Calculated properties

Task: estimate the PET-MAD-S 1.6 (machine-learned potential) result for tetragonal In2AlN2Sb (I-4m2, no. 119).
Answer: atomic volume 18.3 Å3/atom

Q: What does r²SCAN give for rhombohedral PbSi9 (R3m, no. 160) (pressure: 2 GPa)?
A: The atomic volume is 21.2 Å3/atom.

Q: What does GGA-PBE give for Ga4P2AsSb (Pmm2) (-1% biaxial strain in the (100) plane)?
A: The atomic volume is 23.3 Å3/atom.

Task: estimate the GGA-PBE result for NbTaAl6 (C2/m) (+1% biaxial strain in the (001) plane).
Answer: atomic volume 16.2 Å3/atom

Task: estimate the GGA-PBE result for rhombohedral PdAu (R-3m, no. 166) (biaxially strained by +1.2% in the (10-10) plane).
Answer: atomic volume 16.8 Å3/atom

Q: What does r²SCAN give for monoclinic Mg2CdZnO4 (Pm, no. 6)?
A: The atomic volume is 12.8 Å3/atom.

Q: What does MACE-MPA-0 (machine-learned potential) give for cubic Pb2HfRuO6 (Fm-3m, no. 225) (+2.25% uniaxial deformation along [110])?
A: The atomic volume is 13.7 Å3/atom.

Q: What does SevenNet-l3i5 (machine-learned potential) give for orthorhombic ZrTi3O8 (Cmmm, no. 65)?
A: The atomic volume is 11.3 Å3/atom.

Experimentally, CrSi2 (P6422) has a volume of 12.02 Å³/atom (diffraction).
Q: What does GGA-PBE give for cubic CrSi2 (Fm-3m, no. 225)?
A: The atomic volume is 15.4 Å3/atom.

Measurements on InTe (Fm-3m) at ambient pressure find a volume of 29.22 Å³/atom (diffraction).
Task: estimate the MACE-MPA-0 (machine-learned potential) result for InTe (Fm-3m) (at 4 GPa).
Answer: atomic volume 28.5 Å3/atom

Task: estimate the MACE-MPA-0 (machine-learned potential) result for hexagonal MnFe2Pt (P-6m2, no. 187).
Answer: atomic volume 12.7 Å3/atom

Q: What does GGA-PBEsol give for MnFe3 (R-3m) (-0.5% biaxial strain in the (11-20) plane)?
A: The atomic volume is 10.8 Å3/atom.